Calculated properties

CuAu-ordered AlGaAs2 | DFT (PBE) | density: 4.325 g/cm³ | mean distance to the nearest neighbour: 2.484 Å | lattice constant a: 4.063 Å | lattice constant c: 5.734 Å | mean distance from the As site to its 4 nearest neighbours: 2.486 Å
tetragonal RhNi5Al6 (P4/mmm, tetragonal) | DFT (PBEsol) | density: 6.446 g/cm³ | mean distance to the nearest neighbour: 2.490 Å | lattice constant a: 2.885 Å | lattice constant c: 17.28 Å | mean distance from the Ni site to its 8 nearest neighbours: 2.485 Å
tetragonal TiWRuCu (P4mm, tetragonal) | DFT (PBEsol) | density: 11.78 g/cm³ | mean distance to the nearest neighbour: 2.584 Å | lattice constant a: 3.112 Å | lattice constant c: 5.768 Å | mean distance from the Ru site to its 14 nearest neighbours: 2.789 Å
tetragonal InGaN2 (P-4m2, tetragonal) | DFT-LDA | density: 6.794 g/cm³ | mean distance to the nearest neighbour: 1.997 Å | lattice constant a: 3.308 Å | lattice constant c: 4.746 Å | mean distance from the N site to its 4 nearest neighbours: 2.039 Å
zinc-blende InSb, +2% axial strain in the [001] direction | DFT (PBE) | density: 5.409 g/cm³ | mean distance to the nearest neighbour: 2.868 Å | shortest distance from Sb to its first shell of neighbours: 2.868 Å | longest distance from Sb to its first shell of neighbours: 2.868 Å | mean transverse strain: -0.665 %; vs experiment: unstrained InSb (zinc blende, F-43m): density 5.789 g/cm³
trigonal LaScAl2O6 (P-3m1, trigonal) | DFT (PBE) | density: 4.577 g/cm³ | mean distance to the nearest neighbour: 1.947 Å | lattice constant a: 3.481 Å | lattice constant c: 11.54 Å | mean distance from the Sc site to its 6 nearest neighbours: 2.199 Å
perovskite RbMnF3 | r2SCAN meta-GGA | density: 4.345 g/cm³ | mean distance to the nearest neighbour: 2.288 Å | lattice constant a: 4.225 Å | mean distance from the Mn site to its 6 nearest neighbours: 2.113 Å; vs experiment: density 4.32 g/cm³ (perovskite), a = 4.25 Å (cubic, X-ray diffraction)
CoAg3 (Pmmm) | DFT (PBEsol) | density: 10.45 g/cm³ | mean distance to the nearest neighbour: 2.718 Å | lattice constant a: 2.746 Å | lattice constant b: 3.880 Å | lattice constant c: 5.703 Å | mean distance from the Ag site to its 12 nearest neighbours: 2.790 Å
ilmenite-type SnMnO3 (R-3) | DFT (PBEsol) (remark: not the ground state) | density: 6.149 g/cm³ | mean distance to the nearest neighbour: 2.065 Å | lattice constant a: 5.376 Å | lattice constant c: 14.35 Å | mean distance from the Sn site to its 6 nearest neighbours: 2.097 Å; vs experiment: a = 5.359, c = 14.505 Å (diffraction)
orthorhombic NaMg (Pmmn, orthorhombic) | DFT (PBEsol) | density: 1.447 g/cm³ | mean distance to the nearest neighbour: 3.263 Å | lattice constant a: 3.263 Å | lattice constant b: 5.361 Å | lattice constant c: 6.207 Å | mean distance from the Mg site to its 12 nearest neighbours: 3.364 Å
tetragonal TiVO4 (I-4m2, tetragonal) | DFT (PBE) | density: 3.969 g/cm³ | mean distance to the nearest neighbour: 1.929 Å | lattice constant a: 3.771 Å | lattice constant c: 9.577 Å | shortest distance from V to another atom: 1.922 Å
Ga2SeTe2 (C2/m) | PBE+D3(BJ) | density: 6.032 g/cm³ | mean distance to the nearest neighbour: 2.599 Å | lattice constant a: 14.93 Å | lattice constant b: 3.800 Å | lattice constant c: 9.555 Å | β of the conventional cell: 105.8 °
hexagonal AgScO2 (P6_3/mmc, hexagonal) | DFT (PBEsol) | density: 5.651 g/cm³ | mean distance to the nearest neighbour: 2.064 Å | lattice constant a: 3.196 Å | lattice constant c: 12.28 Å | mean distance from the Sc site to its 6 nearest neighbours: 2.108 Å
ZnTe (F-43m) | DFT (PBEsol) | density: 5.735 g/cm³ | mean distance to the nearest neighbour: 2.628 Å | lattice constant a: 6.069 Å | mean distance from the Zn site to its 4 nearest neighbours: 2.628 Å; vs experiment: density 5.64 g/cm³ (zincblende), a = 6.103 Å (cubic)
orthorhombic HfZr2VN2 (Amm2, orthorhombic) | DFT (PBEsol) | density: 8.599 g/cm³ | mean distance to the nearest neighbour: 2.124 Å | lattice constant a: 3.155 Å | lattice constant b: 7.657 Å | lattice constant c: 7.032 Å | mean distance from the V site to its 3 nearest neighbours: 2.024 Å
cubic Mg3Sb2P4 (P-43m, cubic), under biaxial strain of +1.2% in the (001) plane | DFT (PBEsol) | density: 3.182 g/cm³ | mean distance to the nearest neighbour: 2.643 Å | shortest distance from Sb to its first shell of neighbours: 2.635 Å | longest distance from Sb to its first shell of neighbours: 2.671 Å | strain normal to the (001) plane: -1.508 %
RhCuAl4 (P4/mmm) | DFT (PBEsol) | density: 4.626 g/cm³ | mean distance to the nearest neighbour: 2.524 Å | lattice constant a: 4.240 Å | lattice constant c: 5.479 Å | mean distance from the Rh site to its 10 nearest neighbours: 2.567 Å
orthorhombic W3TeO12 (Pmmm, orthorhombic) | DFT (PBE) | density: 6.475 g/cm³ | mean distance to the nearest neighbour: 1.907 Å | lattice constant a: 3.824 Å | lattice constant b: 5.407 Å | lattice constant c: 10.80 Å | mean distance from the Te site to its 6 nearest neighbours: 1.919 Å
orthorhombic Nb2O5 (Cmmm, orthorhombic) | DFT (PBEsol) | density: 4.597 g/cm³ | mean distance to the nearest neighbour: 1.929 Å | lattice constant a: 3.826 Å | lattice constant b: 13.03 Å | lattice constant c: 3.853 Å | mean distance from the Nb site to its 6 nearest neighbours: 1.987 Å; vs experiment: Nb2O5 (phase not stated): density 4.55 g/cm³
WC-type VN | DFT (PBEsol) | density: 6.452 g/cm³ | mean distance to the nearest neighbour: 2.043 Å | lattice constant a: 2.712 Å | lattice constant c: 2.623 Å | mean distance from the V site to its 6 nearest neighbours: 2.043 Å; vs experiment: VN (Fm-3m): density 6 g/cm³
MgCu2CoO4 (Pm) | DFT (PBEsol) | density: 5.058 g/cm³ | mean distance to the nearest neighbour: 1.908 Å | lattice constant a: 5.481 Å | lattice constant b: 3.214 Å | lattice constant c: 10.23 Å | β of the conventional cell: 92.76 °
orthorhombic Au3Ag3Sb2 (Pmm2, orthorhombic) | DFT (PBEsol) | density: 12.52 g/cm³ | mean distance to the nearest neighbour: 2.865 Å | lattice constant a: 3.137 Å | lattice constant b: 9.274 Å | lattice constant c: 5.279 Å | mean distance from the Sb site to its 12 nearest neighbours: 3.063 Å
trigonal Mg3SSe2 (P3m1, trigonal) | DFT (PBE) | density: 2.846 g/cm³ | mean distance to the nearest neighbour: 2.526 Å | lattice constant a: 4.164 Å | lattice constant c: 10.22 Å | mean distance from the Mg site to its 4 nearest neighbours: 2.552 Å
rock-salt NbC (Fm-3m) | DFT (PBE) | density: 7.724 g/cm³ | mean distance to the nearest neighbour: 2.243 Å | lattice constant a: 4.485 Å | mean distance from the Nb site to its 6 nearest neighbours: 2.243 Å; vs experiment: density 7.78 g/cm³ (B1 (rock salt)), a = 4.466 Å
rhombohedral Ge2SSe (R-3m, rhombohedral) | DFT (PBE) | density: 4.981 g/cm³ | mean distance to the nearest neighbour: 2.756 Å | lattice constant a: 3.925 Å | lattice constant c: 19.21 Å | mean distance from the Ge site to its 6 nearest neighbours: 2.775 Å
alpha-MoSi2 | DFT (PBE) | density: 6.198 g/cm³ | mean distance to the nearest neighbour: 2.605 Å | lattice constant a: 3.217 Å | lattice constant c: 7.874 Å | shortest distance from Mo to another atom: 2.620 Å; vs experiment: density 6.3 g/cm³ (theoretical (full) density), a = 3.202 Å
monoclinic TaCo4Ni3Si4 (Pm, monoclinic) | DFT (PBEsol) | density: 8.679 g/cm³ | mean distance to the nearest neighbour: 2.316 Å | lattice constant a: 5.039 Å | lattice constant b: 3.637 Å | lattice constant c: 7.380 Å | β of the conventional cell: 94.17 °
trigonal TaNb2P3 (P3m1, trigonal) | DFT (PBEsol) | density: 6.776 g/cm³ | mean distance to the nearest neighbour: 2.400 Å | lattice constant a: 3.350 Å | lattice constant c: 23.17 Å | mean distance from the P site to its 4 nearest neighbours: 2.419 Å
gamma-Fe2SiO4 (Fd-3m), +3% biaxial strain in the (001) plane | DFT (PBE) | density: 4.664 g/cm³ | mean distance to the nearest neighbour: 1.790 Å | shortest distance from Si to its first shell of neighbours: 1.672 Å | longest distance from Si to its first shell of neighbours: 1.672 Å | strain normal to the (001) plane: -2.682 %; vs experiment: unstrained Fe2SiO4 (spinel, Fd-3m): density 4.848 g/cm³ (from X-ray cell)
trigonal AlZrN2 (P-3m1, trigonal) | DFT (PBEsol) | density: 5.856 g/cm³ | mean distance to the nearest neighbour: 2.136 Å | lattice constant a: 2.992 Å | lattice constant c: 5.349 Å | mean distance from the Zr site to its 6 nearest neighbours: 2.295 Å
trigonal Pb3SiS (P3m1, trigonal), pressurized to 2 GPa | DFT (PBEsol) | density: 8.787 g/cm³ | mean distance to the nearest neighbour: 2.802 Å | mean distance from the Pb site to its first shell of neighbours: 3.341 Å
CsCl-type CsI (Pm-3m, cubic) | DFT (PBE) | density: 4.238 g/cm³ | mean distance to the nearest neighbour: 4.044 Å | lattice constant a: 4.669 Å | mean distance from the I site to its 8 nearest neighbours: 4.044 Å; vs experiment: density 4.51 g/cm³ (298 K, unactivated), a = 4.56 Å (CsCl type)